With r2SCAN, we obtain for an interstitial O atom (O<sub>i</sub>) in HfTi<sub>4</sub>N<sub>4</sub> (I4/m) a Δμ<sub>tot</sub> of the cell upon incorporation of a single O atom of 0.00 Bohr magnetons. Calculations on GdBiSe3 (Pnma) with r2SCAN yield a G of 21 GPa and an elastic modulus (E) of 53 GPa. With HSE06, we obtain for anti-Ruddlesden-Popper Na<sub>4</sub>OI<sub>2</sub> a calculated smallest valence-to-conduction band separation at the same k-point of 3.67 eV. Calculations on columbite calcium metaniobate with HSE06 yield an atomic volume of 12.6 Å³/atom. Experimentally, it has a volume of 12.41 Å³/atom (diffraction). With r2SCAN, we obtain for Ti<sub>3</sub>CdC<sub>2</sub> MAX phase a heat of formation of -0.78 eV atom⁻¹. Calculations on a (211) slab of FeB-type lanthanum monosilicide (Pnma) with r2SCAN yield a work function of 2.85 eV. With r²SCAN+rVV10, we obtain for BiInSe<sub>3</sub> (Pnma) a heat of formation of -0.56 eV atom⁻¹. With the study of adsorption in HSE06 (starting from r²SCAN's structures), we obtain for the (112) surface of Al2AsP (P-4m2) (remark: at this coverage) an adsorption energy E<sub>ads</sub> of H at the HSE06 level of 0.72 eV.